First-principles data

Crystal	Symmetry	System	Theory	Remark	Result	measured
In2Sb2Se3Te3	Cm	-	LDA	doubtful	average DOS within approximately ±0.2 eV of the Fermi level 0.096 states/eV per atom	-
ThGeSe	#139	substitutional bismuth impurity at the germanium site (Bi_Ge), on 1 of 10 sublattice sites	r2SCAN	-	average DOS within approximately ±0.4 eV of the Fermi level 0.222 states/eV per atom	-
Ga3Al2P4As (010)	#8	7.8 Å thick layer	r2SCAN	-	computed min. direct gap 1.820 eV	-
WMoS4	#12	freestanding sheet, 4 monolayers	HSE06@PBE	-	computed band gap E_g 1.5 eV	WMoS4 (alloy, P63/mmc): band gap 2.2 eV (1 layer, 300 K, scanning tunnelling spectroscopy)
ZnCd3S4	#215	-	PBEsol+D3(BJ)	-	incompressibility 68 GPa	-
KRb3H4	Pm-3m	-	TPSS	-	computed band gap E_g 3.1 eV	-
CoNiSi4	#123	neutral silicon self-interstitial (Si_i), -1% biaxial strain in the (001) plane, 24-atom supercell	LDA	-	average DOS within approximately ±0.4 eV of the Fermi level 0.222 states/eV per atom	-
La2Si3N4O3	P-421m	(100) surface, 3.9 Å film	PBEsol	-	average nearest-neighbor distance 1.798 Å; slab thickness d between the centres of the outermost atoms 2.208 Å; smallest interatomic separation 1.630 Å	-
BaCoNiAs2 (100)	#119	4.0 Å thick layer	PBEsol	-	average DOS within approximately ±0.2 eV of the Fermi level 0.785 states/eV per atom; spin polarization near E_F -39.09 %; max. atomic spin moment m_s 0.809 Bohr magnetons	-
ZrSiC2	R3m	(11-20) surface, 8.2 Å film	LDA	-	electron affinity χ 3.3 eV	-
TaNbCN	#156	neutral nitrogen self-interstitial (N_i), 36-atom supercell	r2SCAN	-	average DOS within approximately ±0.4 eV of the Fermi level 0.384 states/eV per atom	-
RuS2 (100)	#58	11.3 Å thick layer	PET-OMat-S+D3(BJ) (machine-learned potential)	-	surface energy γ 2.0 J/m²	-
Si2GeC	#115	-	optB88-vdW	doubtful: the cell and its end members may not have kept one structure	excess enthalpy over a mechanical mixture of F-43m SiGe and F-43m SiC 450.2 meV/atom	-
CdZn3O4	#156	neutral vacant oxygen site (Va_O) (site 2 of 4), 32-atom supercell	HSE06@PBE	-	computed largest spacing between adjacent energy levels near the Fermi level 0.954 eV; computed E_gap (HOMO-LUMO) 0.954 eV	CdZn3O4 (alloy, P63mc): band gap 2.46 eV (film, near-band-edge luminescence)
Ga3As2Sb	#156	substitutional sulfur impurity at the arsenic site (S_As) (site 1 of 2), on 1 of 8 sublattice sites	PBEsol	-	computed E_gap (HOMO-LUMO) 0.000 eV	-
rutile VO2	P42/mnm	(001) surface, 7.1 Å film	PET-OMat-S (machine-learned potential)	-	surface energy γ 1.5 J/m²	-
HfZr2TiO8	#111	neutral vacant oxygen site (Va_O) (3-fold site), 24-atom cell, chemical potentials of the pure elements	SevenNet-0 (machine-learned potential)	-	defect formation enthalpy ΔH_f 5.9 eV	-
TiNbO4	#119	-	PET-OMat-S (machine-learned potential)	-	mean atomic volume 13 Å³ per atom	-
In3PSb2 (11-20)	#156	4.5 Å thick layer	PBEsol	-	electron affinity χ 3.7 eV	-
Ba4TeSe3	#221	-	PBE+D4	-	computed band gap E_g 1.8 eV	-
Sb4Se3Te3	Pmn21	sheet, 2 layers	PBE+D3(BJ)	-	energy of cleavage 0.6 J/m²	-
alpha-PbF2	Pnma	-	CHGNet 0.3.0 (machine-learned potential)	-	mean atomic volume 17 Å³ per atom	volume 16.01 Å³/atom (diffraction)
t-HfO2 (100)	-	5.3 Å thick layer	LDA	-	ionization potential (IP) 4.8 eV	-
Sn2CGe (11-20)	#156	7.9 Å thick layer	PBE	-	surface energy γ 0.4 J/m²	-
BaCoMnGe2	Fdd2	(010) surface, 5.3 Å film	PW91	-	work function 2.8 eV	-
hexagonal Li3P	P63/mmc	(10-10) surface, 7.3 Å film	PBEsol	-	surface energy γ 1.4 J/m²	-
Ga2AlB2P5 (11-20)	#160	3.6 Å thick layer	PBE+D3(BJ)	-	computed min. direct gap 1.452 eV	-
δ′-NbN (11-20)	-	7.4 Å thick layer	PBEsol	-	computed band gap E_g 0.0 eV	bulk NbN (Fm-3m): band gap 0 eV (a metal, no gap)
TaWS3Se	#12	freestanding sheet, 2 monolayers	r²SCAN+rVV10	-	computed band gap E_g 0.0 eV	-
TiPtSe3Te	Pm	sheet, 2 layers	r²SCAN+rVV10	doubtful	ionization potential (IP) 5.1 eV	-
Co2NiSi6 (11-20)	#164	7.5 Å thick layer	r2SCAN	-	average DOS within approximately ±0.2 eV of the Fermi level 0.489 states/eV per atom	-
Sc2AlN3 (100)	#36	16.0 Å thick layer	PBE	-	electron affinity χ 1.8 eV	-